First-principles data

| Formula | Space group | System | Method | Remark | Average volume per atom [A^3/atom] | observed |
|---|---|---|---|---|---|---|
| calcite-type manganese carbonate | - | - | GGA-PBEsol | - | 10.0 | volume 10.29 Å³/atom (295 K, diffraction) |
| CdPd | #221 | - | SevenNet-l3i5 (machine-learned potential) | - | 17.7 | CdPd (P4/mmm): volume 16.64 Å³/atom (diffraction) |
| BaSrTi$_2$O$_6$ | #6 | - | rigid-ion Morse (force field) | doubtful | 12.4 | - |
| TaWRh$_6$ | #123 | - | GGA-PBEsol | - | 14.1 | - |
| ordered Mo$_{0.75}$W$_{0.25}$S$_2$ | #44 | +2% isotropic strain within the (010) plane | rev-vdW-DF2 | - | 18.5 | - |
| BaAg2ZrTe4 | Cmm2 | - | GGA-PBEsol | - | 32.7 | - |
| CsCl-type AgBr | - | - | GGA-PBE | - | 23.2 | AgBr (Fm-3m): volume 24.04 Å³/atom (diffraction) |
| AgAuO | P4/mmm | at 2.5 GPa | PET-OMAD-S (machine-learned potential) | - | 15.3 | - |
| HfZr$_2$N$_3$ | #139 | -2% isotropic strain within the (100) plane | PET-MAD-S 1.6 (machine-learned potential) | - | 11.7 | - |
| MnRuAs | #189 | at a pressure of 4.5 GPa | GGA-PBEsol | - | 13.9 | MnRuAs (P-62m) at ambient pressure: volume 14.76 Å³/atom (diffraction) |
| TaCo | #221 | - | r²SCAN | not the ground state | 14.5 | - |
| GdInN$_2$ | #166 | +1% isotropic strain within the (0001) plane | PET-OMat-S (machine-learned potential) | - | 14.5 | - |
| MnTe | #194 | +3.6% isotropic strain within the (0001) plane | SevenNet-0 (machine-learned potential) | - | 24.8 | unstrained MnTe (Fm-3m): volume 26.73 Å³/atom (diffraction) |
| B2 MgAg | #221 | - | GGA-PBE | - | 18.5 | volume 17.64 Å³/atom (diffraction) |
| MgSnO$_2$ | #74 | Imma ordering | r²SCAN | - | 17.0 | - |
| SiO$_2$ | #33 | under uniaxial strain of +1.2% in the [001] direction | GGA-PBEsol | - | 15.1 | unstrained SiO2 (P3121): volume 12.58 Å³/atom (diffraction) |